{"formula": "MgAs2O6", "sg": "P-31m, #162", "xc": "DFT (r2SCAN)", "volume per atom [Å3/atom]": 10.0}
{"formula": "KAlSiO4", "sg": "I-4, #82", "xc": "DFT-PBEsol", "lowest optical-branch frequency at the BZ center (negative for an imaginary mode) [1/cm]": 81.79, "⟨ε∞⟩": 2.372, "static refractive index n(0) averaged over directions": 1.540, "optical anisotropy Δn (ne − no)": -0.004, "lab value": "KAlSiO4 (kaliophilite): size of the birefringence 0.005 (single crystal, at 589 nm); KAlSiO4 (kalsilite, P63): refractive index 1.54 (at 589 nm, single listed value)"}
{"formula": "SnHf2SiO8", "sg": "Immm, #71", "xc": "TM", "average electron effective mass [m_0]": 0.39}
{"formula": "CdSnGeO4", "sg": "Pmc21, #26", "xc": "PBEsol+U", "remark": "doubtful", "average electron effective mass [m_0]": 0.96}
{"formula": "GaAlB2Sb4", "sg": "Cm, #8", "xc": "DFT-PBEsol", "remark": "doubtful: the gap is so narrow that the bands may be crossed or inverted", "calculated smallest direct gap [eV]": 0.127}
{"formula": "NbRu2Al", "sg": "Fm-3m", "xc": "SevenNet-0 (machine-learned potential)", "lowest optical-branch frequency at the BZ center (negative for an imaginary mode) [1/cm]": 28.17}
{"formula": "HfTi2Rh3Ni2B", "sg": "Amm2", "xc": "DFT-PBEsol", "volume per atom [Å3/atom]": 13.0}
{"formula": "Rb2SrOsO6", "sg": "Fm-3m, #225", "xc": "DFT-PBEsol", "average electron effective mass [m_0]": 0.79}
{"formula": "Al5As2Bi3", "sg": "R3m", "xc": "optB88-vdW", "remark": "doubtful: it includes the strain energy of another functional's geometry", "formation energy per atom [eV per atom]": -0.17}
{"formula": "CdHgS2", "sg": "C2, #5", "case": "+2.4% biaxial strain in the (010) plane", "xc": "DFT (r2SCAN)", "remark": "doubtful: two programs disagree under PBEsol", "minimum distance from S to its nearest neighbors [Å]": 2.405}
{"formula": "Sc2TiGeN", "sg": "P4/mmm", "xc": "PET-OMat-S (machine-learned potential)", "C44 [GPa]": 58.05, "Hill-averaged Poisson ratio": 0.274, "speed of sound (longitudinal, polycrystalline) [km s⁻¹]": 6.605, "polycrystalline shear wave velocity [km s⁻¹]": 3.686, "Debye temperature from elastic constants [K]": 487.1}
{"formula": "In3GaN4", "sg": "P-43m, #215", "xc": "rSCAN", "volume per atom [Å3/atom]": 14.5}
{"formula": "Sn4Se3S3", "sg": "P2/m, #10", "xc": "r²SCAN+D3(BJ)", "formation energy per atom [eV per atom]": -0.47}
{"formula": "Ti3Pt", "sg": "Pm-3n", "case": "at 4.5 GPa", "xc": "hybrid DFT (HSE06)", "electronic DOS in a window of about ±0.2 eV centered on the Fermi energy [states/eV per atom]": 0.872}
{"formula": "KTaO3", "sg": "Cmmm, #65", "xc": "MS2", "remark": "doubtful: it includes the strain energy of another functional's geometry", "formation energy per atom [eV per atom]": -2.75, "lab value": "KTaO3 (perovskite, Pm-3m): formation enthalpy -1408 kJ/mol (powder, calorimetry)"}
{"formula": "tetragonal PbTiO3", "sg": "P4mm", "case": "+1% biaxial strain in the (110) plane", "xc": "GW (G0W0@HSE06)", "calculated smallest direct gap [eV]": 4.273}
{"formula": "Al5InAs6", "sg": "P-31m", "xc": "MS1", "electronic DOS in a window of about ±0.4 eV centered on the Fermi energy [states/eV per atom]": 0.296, "mixing energy relative to AlAs and InAs in the P63/mmc structure [meV atom⁻¹]": 33.03}
{"formula": "Sr3VO4", "sg": "P2/c, #13", "xc": "DFT (r2SCAN)", "net spin moment [Bohr magnetons per atom]": 0.00}
{"formula": "Al7N4Sb3", "sg": "R3m, #160", "xc": "hybrid DFT (HSE06)", "calculated energy gap [eV]": 0.00}
{"formula": "SiSeS", "sg": "I212121, #24", "xc": "RS-DDH", "calculated energy gap [eV]": 3.76}
{"formula": "LaIrNi", "sg": "P-6m2, #187", "xc": "DFT (r2SCAN)", "average band velocity magnitude at EF [10⁵ m/s]": 1.793, "Drude plasma energy ħω_p averaged over directions [eV]": 1.747, "ħω_p,ab [eV]": 1.599, "ħω_p,c [eV]": 2.012, "direction-averaged ρλ [10⁻¹⁶ Ω m²]": 50.58, "in-plane ρ0 × λ (⊥ c) [10⁻¹⁶ Ω m²]": 50.05}
{"formula": "In4PSb3", "sg": "R3m, #160", "xc": "r²SCAN+SOC", "volume per atom [Å3/atom]": 32.7}
{"formula": "MgCd3Zn3S7", "sg": "R3m, #160", "xc": "DFT-PBEsol", "Debye temperature from elastic constants [K]": 275.3}
{"formula": "Pt2CuIn", "sg": "Fm-3m", "xc": "DFT-PBEsol", "lowest optical-branch frequency at the BZ center (negative for an imaginary mode) [1/cm]": 94.60}
{"formula": "YScAg3", "sg": "Cmcm, #63", "xc": "DFT (r2SCAN)", "ρ [g cm⁻³]": 7.308, "average nearest-neighbor distance [Å]": 2.963, "length of lattice vector a [Å]": 5.076, "b [Å]": 16.13, "unit cell dimension c [Å]": 5.079, "average distance from Sc to its 14 nearest neighbors [Å]": 3.217}
{"formula": "Y2ZnAl3", "sg": "P3m1, #156", "xc": "DFT-PBEsol", "electrical resistivity at 300 K [μΩ·cm]": 39.9}
{"formula": "CaCo2Si2", "sg": "I4/mmm", "case": "+1% uniaxial strain along [110]", "xc": "hybrid DFT (HSE06)", "remark": "without LO-TO splitting", "ω_max(Γ) [1/cm]": 403}
{"formula": "IrSe2", "sg": "P42/mnm, #136", "xc": "rev-vdW-DF2", "lowest optical-branch frequency at the BZ center (negative for an imaginary mode) [1/cm]": -97.68}
{"formula": "HfZr3Pt2", "sg": "P4mm, #99", "xc": "DFT (LDA)", "volume per atom [Å3/atom]": 18.8}
{"formula": "RbK2Cl3", "sg": "P-3m1, #164", "xc": "mBEEF", "volume per atom [Å3/atom]": 33.5}
{"formula": "Ni4GaAl3", "sg": "P4/mmm, #123", "xc": "HISS", "electronic DOS in a window of about ±0.2 eV centered on the Fermi energy [states/eV per atom]": 0.275}
{"formula": "ZnSiO3 ilmenite", "case": "at 10 GPa", "xc": "DFT (r2SCAN)", "relative change in volume ΔV/V0 [%]": -4.146}